Computed values

crystal	space group	case	lab value	theory	remark	result
Y4InN5	Immm	-	-	LDA	-	mean electron effective mass 0.25 electron masses
Ir₅Rh	Pmm2	-	-	PBE	-	computed band gap 0.00 eV
AlPS₄	I222	+0.8% biaxial strain in the (001) plane	-	r2SCAN+D3(BJ)	-	lattice constant a 5.655 Å; lattice constant b 5.678 Å; lattice constant c 9.088 Å; density 2.119 g/cm³; mean distance to the nearest neighbour 2.085 Å; shortest distance from S to its first shell of neighbours 2.051 Å
PbGe₇	Pmm2	-	-	LDA	-	volume 23.6 Å³ per atom
CdCl₂	R-3m	+0.75% uniaxial strain along [1-100]	-	LDA	-	lowest optical phonon at the zone centre (negative if imaginary) 143.4 cm⁻¹
RuCoSi₄	P4/mmm	-	-	PBEsol	-	computed band gap 0.00 eV
BaTiO₃	Amm2	-0.8% uniaxial strain along [100]	unstrained BaTiO3 (Amm2): volume = 12.87 Å³/atom (diffraction)	rigid-ion Morse (force field)	doubtful	volume 12.8 Å³ per atom
HfSnSi₂O₈	I-4m2	-	-	PBE	-	mean electron effective mass 0.42 electron masses